## CO2 (No. 180), at 9 GPa
DFT-PBEsol results
remark: doubtful
hole mass (harmonic mean over directions): 1.634 m_e

## TiSSe (C2/m)
PBE+D3(BJ) results
bulk modulus: 43 GPa

## Mo9PtCoCu (No. 99)
DFT-PBEsol results
density of states within about 0.4 eV of the Fermi level: 0.859 states/eV per atom
spin polarisation near the Fermi level: -3.11 %
largest spin moment on one atom: 0.433 μB

## 2H-Au
PET-OMat-S (machine-learned potential) results
bulk modulus: 132 GPa
lab value: Au (fcc, Fm-3m): bulk modulus 180 GPa

## NiAg (No. 166)
DFT-r2SCAN results
volume: 13.9 Å³/atom

## Ti2BiAlO6 (No. 123), at 5 GPa
MACE-MPA-0 (machine-learned potential) results
volume: 12.0 Å³/atom

## MnCoNi6 (P4/mmm)
DFT-PBEsol results
lattice constant a: 3.484 Å
lattice constant c: 7.007 Å
density: 9.097 g/cm³
mean distance to the nearest neighbour: 2.448 Å
shortest distance from Ni to its first shell of neighbours: 2.443 Å
longest distance from Ni to its first shell of neighbours: 2.499 Å

## wurtzite CdTe (P63mc)
DFT-PBE results
calculated smallest direct gap: 0.591 eV
lab value: CdTe (P63mc): band gap 1.47 eV (film, UV-Vis absorption)